Computed values

Compound; Space group; Theory; Result; measured
ZrTi2S6; C2/m; HSE06; theoretical least direct gap 1.15 eV; -
Sr₂La₃N₃H₄; I4/mmm; r2SCAN; theoretical least direct gap 0.72 eV; -
cesium hydrosulfide; P4/nmm; HSE06; theoretical least direct gap 4.14 eV; -
KH₃TeO₄; Pna2₁; r²SCAN+rVV10; theoretical least direct gap 3.67 eV; -
ZnSiAsP; I212121; HSE06; theoretical least direct gap 1.84 eV; -
ammoniated mercury; Pmma; HSE06; theoretical least direct gap 3.98 eV; -
Tl₂CuIn₃Se₆; R3m; HSE06; theoretical least direct gap 1.08 eV; -
RbSbF6; R-3; HSE06; theoretical least direct gap 7.77 eV; -
InGe₂SCl; P3m1; HSE06; theoretical least direct gap 1.19 eV; -
Cs₂LiNbS₄; P1̄; HSE06; theoretical least direct gap 3.50 eV; -
ZnAu(CN)₃; Aem2; HSE06; theoretical least direct gap 4.77 eV; -
AsP; Cmc2₁; HSE06; theoretical least direct gap 0.53 eV; AsP (alloy, Cmce): band gap = 0.23 eV (FTIR absorption)
BiCl2; Ccce; r²SCAN+D4; theoretical least direct gap 1.17 eV; -
TaVO5; Cmcm; HSE06; "theoretical least direct gap 3.74 eV; theoretical band gap with spin-orbit coupling 3.66 eV"; -
CdZnSi₂As₄; P222₁; HSE06; "theoretical least direct gap 1.65 eV; density 4.85 g/cm³; energy above competing phases 5 meV/atom"; -
CoSc(BO3)2; P21/c; HSE06; theoretical least direct gap 3.43 eV; -
SnSbBr; P3m1; HSE06; theoretical least direct gap 1.70 eV; -
K₂PdP₂; Cmcm; r2SCAN; theoretical least direct gap 1.67 eV; -
K2AuAs; Cmcm; HSE06; theoretical least direct gap 1.57 eV; -
SeS2; R-3m; HSE06; theoretical least direct gap 1.33 eV; -
Rb₂Br₃ClF₂; R3m; HSE06; theoretical least direct gap 3.25 eV; -
BiSbI4Cl2; Cm; HSE06; theoretical least direct gap 2.67 eV; -
Li₂W₄O₁₃; C2; HSE06; "theoretical least direct gap 3.57 eV; theoretical band gap with spin-orbit coupling 3.02 eV"; -
Na₇Co₃Al₄O₁₄; C2/m; HSE06; theoretical least direct gap 4.53 eV; -
KAg2NbS4; I-42m; PBE; theoretical least direct gap 0.92 eV; -
NbV2O6(PO4); P4/n; r²SCAN+rVV10; theoretical least direct gap 1.61 eV; -
wolframite-type magnesium tungstate; -; r2SCAN; theoretical least direct gap 3.88 eV; band gap = 4.06 eV (wolframite, direct, optical absorption)
Sr2ZnMoO6; I4/m; HSE06; theoretical least direct gap 3.79 eV; -
double perovskite La₂MgZrO₆; -; r2SCAN; theoretical least direct gap 4.04 eV; -
cation-ordered rock-salt lithium orthoniobate; -; HSE06; "theoretical least direct gap 5.65 eV; density 4.00 g/cm³"; -
Ba2SrZr2O7; I4/mmm; HSE06; theoretical least direct gap 4.97 eV; -
half-Heusler LiCdAs; F-43m; HSE06; theoretical least direct gap 0.74 eV; -